DFT results

* LiPdAl2 (space group Fm-3m): r²SCAN V/N 13.9 Å³ per atom; vs experiment: volume 13.81 Å³/atom (diffraction)
* perovskite potassium zinc fluoride (space group #221), under 10 GPa pressure: r²SCAN V/N 12.1 Å³ per atom; vs experiment: KZnF3 (Pm-3m) at ambient pressure: volume 13.29 Å³/atom (diffraction)
* orthorhombic ordered W0.5Mo0.5Si0.5Ge1.5 (space group #38): SCAN V/N 14.5 Å³ per atom
* rhombohedral Sn3S2SeTe3 (space group #146): rev-vdW-DF2 (remark: doubtful: it relaxed to a cell whose proportions differ from the given one's by over 8%) V/N 28.1 Å³ per atom